DFT results

At the DFT (PBEsol) level, CsKPdH2 (space group I4mm, #107) shows a C13 of 10.06 GPa, a C33 of 10.77 GPa, a C44 of 3.06 GPa, a Poisson's ratio νH in the Hill approximation of 0.316, a speed of sound (longitudinal, polycrystalline) of 2.232 km s⁻¹ and an isotropic aggregate VS of 1.158 km s⁻¹.

According to DFT (PBEsol), AgInSe2 (space group R-3m, #166) (uniaxial strain ∥ [1-100]: -1.5%) has a volume per atom of 21.6 A^3/atom. Experimentally, unstrained AgInSe2 (I-42d) has a volume of 27.00 Å³/atom (diffraction).

At the DFT (r2SCAN) level, scheelite-type YVO4 (space group I41/a, #88) (ε_biax = -2% in the (100) plane) shows a volume per atom of 11.6 A^3/atom. Measurements on unstrained YVO4 (I41/amd) find a volume of 13.28 Å³/atom (diffraction).

At the MACE-MPA-0 (machine-learned potential) level, Ag2AuZn3 (space group R-3m, #166) (remark: without LO-TO splitting) shows a maximum zone-center phonon frequency (no LO-TO splitting) of 269 cm-1.

At the DFT (r2SCAN) level, Pd2PtSn4 (space group C2/m) shows an avg. distance from Pd to its 8 NNs of 2.806 Å and an avg. distance from Pt to its 8 NNs of 2.780 Å.

At the hybrid DFT (HSE06) level, MgNiO2 (space group Pmmm, #47) (uniaxial strain ∥ [001]: -3%) shows a calculated band gap Eg of 4.66 eV.

At the DFT (r2SCAN) level, B4N2PAs (space group P3m1) (+1.5% shear strain between [11-20] and [0001]) shows a density of states within about 0.2 eV of the Fermi energy of 0.041 states/eV per atom, an elastic strain energy of 0.983 meV/atom and a shear stress component of 2.270 GPa.

At the rev-vdW-DF2 level, AlSe (space group C2/m, #12) shows a volume per atom of 26.0 A^3/atom.

According to DFT (LDA), AlTlSb2 (space group I-42d, #122) has an E_f of -0.02 eV/atom.

At the DFT (r2SCAN) level, Pd3WS3Se2 (space group Cm, #8) shows a ρ of 7.281 g cm⁻³, a mean NN distance of 2.405 Å, a lattice parameter along the a axis of 11.93 Å, a b lattice parameter of 3.259 Å, a length of lattice vector c of 8.910 Å and a cell angle beta (conventional cell) of 94.58 deg.

At the DFT (PBEsol) level, Sc2VMoGa2 (space group P-4m2) shows a density of states within about 0.2 eV of the Fermi energy of 0.983 states/eV per atom and a spin polarization near EF of 11.07 %.

At the DFT (PBEsol) level, LaZnPO (space group R-3m, #166) shows a hole effective mass (harmonic mean over directions) of 0.414 mₑ, a G_Hill of 53.10 GPa, a Hill-averaged Young's modulus of 135.6 GPa, a C11 of 184.8 GPa and a C12 of 72.33 GPa.

According to MS0, Ti2Bi (space group I4/mmm, #139) (ε_biax = +2% in the (100) plane) has a calculated band gap Eg of 0.00 eV.

At the DFT (r2SCAN) level, BaSr2MgSi2O8 (space group P-3m1, #164) (remark: without LO-TO splitting) shows a maximum zone-center phonon frequency (no LO-TO splitting) of 1013 cm-1.

At the rev-vdW-DF2 level, Ni6SnAs (space group P4/mmm, #123) shows a density of states within about 0.2 eV of the Fermi energy of 0.647 states/eV per atom.

According to DFT (r2SCAN), LiHfCu4 (space group F-43m, #216) has a ρ of 8.965 g cm⁻³, a mean NN distance of 2.563 Å, a lattice parameter along the a axis of 6.880 Å and a ⟨dNN⟩ (Hf site, 16-fold coordination) of 2.885 Å.

At the DFT (r2SCAN) level, MgBi4O8 (space group P-1) (+2% biaxial strain in the (001) plane) shows a volume per atom of 15.6 A^3/atom.

At the MACE-MPA-0 (machine-learned potential) level, NaAlSnPbO6 (space group R3, #146) shows a Debye temperature (elastic) of 465.1 K.

According to DFT (r2SCAN), Mg4Cd2TeSe5 (space group P1, #1) (uniaxial strain ∥ [001]: -2%) has a calculated minimum direct band gap of 2.241 eV.

At the r²SCAN+D3(BJ)-ATM level, Ag2HgSiS3Te (space group Cm) shows a calculated minimum direct band gap of 0.778 eV.

According to DFT (LDA), cubic spinel CdIn2O4 has an E_f of -1.77 eV/atom.

According to DFT (r2SCAN), Zn2AlNO2 (space group Cmc21, #36) has an E_f of -1.69 eV/atom.

According to DFT (LDA), Mg2TaN3 (space group Cmc21, #36) has a volume per atom of 12.7 A^3/atom.

According to PET-MAD-S 1.6 (machine-learned potential), Rh3Ge2 (space group P-3m1, #164) (remark: without LO-TO splitting) has a maximum zone-center phonon frequency (no LO-TO splitting) of 262 cm-1.